First-principles data

When a sheet of Sb₂SeTe₂ (biaxial strain ε∥ = +0.75%) is calculated with HSE06 (remark: doubtful), the EA is 4.7 eV.

Experiment gives Pb0.8Sn0.2S (alloy, Pnma) a band gap of 1.22 eV (295 K, diffuse reflectance). We ran PBE on Pb₄SnS₅ (space group R3̄m, rhombohedral) and found that its calculated widest gap in the density of states around EF is 0.269 eV and its calculated ε(lowest unoccupied) − ε(highest occupied) is 0.269 eV.

We ran PET-OMat-S (machine-learned potential) on Ni₂GaAs (space group Pmn2₁, orthorhombic) and found that its mean atomic volume is 14 Å³/atom.

We ran rev-vdW-DF2 on YAuPb(110) (space group F4̄3m, cubic) (11.9 Å thin film) (remark: doubtful: it includes the strain energy of another functional's geometry) and found that its E_surf is 1.2 J m⁻².

We ran PBE+D3(BJ) on In₃GaTe₂Se₂ (space group P3m1, trigonal) and found that its lattice parameter along the a axis is 4.114 Å and its lattice parameter c is 16.66 Å.

Measurements on Cu (Fm-3m) find a mean surface energy of 1.67 J/m² (solid-vapour, used for boundary data at 1065 C). When copper(001) (10.7 Å thin film) is calculated with PBE (remark: doubtful: it includes the strain energy of another functional's geometry), the E_surf is 1.5 J m⁻².

We ran PET-OMat-S (machine-learned potential) on RhCoPtAl₃ (space group Immm, orthorhombic) and found that its Hill-averaged shear modulus GH is 69.20 GPa, its Young's modulus (Voigt–Reuss–Hill average) is 184.1 GPa, its ω_max(Γ) of the simulation cell is 359.6 1/cm, its Poisson's ratio from the Hill-averaged bulk and shear moduli is 0.330, its longitudinal acoustic velocity (polycrystalline average) is 5.483 km s⁻¹ and its transverse elastic wave velocity in the polycrystal is 2.761 km s⁻¹.

We ran r2SCAN+D3(BJ)-ATM on LaGe₂TaO₈ (space group I4̄m2, tetragonal) and found that its formation enthalpy is -2.5 eV atom⁻¹.

When ordered Mg₀.₅Zn₀.₅O(112̄0) (space group R3m, rhombohedral) (9.7 Å thin film) is calculated with PBE, the ionisation energy is 5.5 eV.

We ran PBEsol on Sc2BiAlO6 (space group R3) and found that its lattice parameter along the a axis is 5.338 Å, its lattice parameter c is 14.32 Å, its mass per unit volume is 5.948 g cm⁻³, its mean nearest-neighbour (NN) spacing is 2.002 Å and its average bond length from Sc to its 6 closest atoms is 2.119 Å.

When In3PAsSb (space group Imm2) is calculated with HSE06, the calculated direct gap Eg,dir is 0.439 eV.

We ran LDA on the (11-20) surface of Pb2PF (space group R-3m) (6.2 Å film) and found that its density of electronic states g(E) within roughly 0.2 eV on either side of the Fermi level is 0.293 states/eV per atom.

We ran HSE06@PBE on CuAu-ordered Al₀.₅Ga₀.₅N (space group P4̄m2, tetragonal) and found that its calculated energy gap is 4.2 eV.

We ran r2SCAN on Cd₉Zn₂HgS₁₂ (space group Cm, monoclinic) and found that its mass per unit volume is 4.891 g cm⁻³, its mean nearest-neighbour (NN) spacing is 2.466 Å, its lattice parameter along the a axis is 15.17 Å, its cell parameter along the b axis is 12.31 Å, its lattice parameter c is 7.110 Å and its angle β between the conventional lattice vectors a and c is 117.9 degrees.

When a sheet of graphite (carbon) (space group P6₃/mmc, hexagonal) (4 layers thick) is calculated with LDA, the cleaving energy is 0.1 J m⁻².

When a neutral Ge vacancy in alpha-GeTe (space group R3m) (32-atom cell, Te-rich) is calculated with PBEsol, the E_form is 0.5 eV.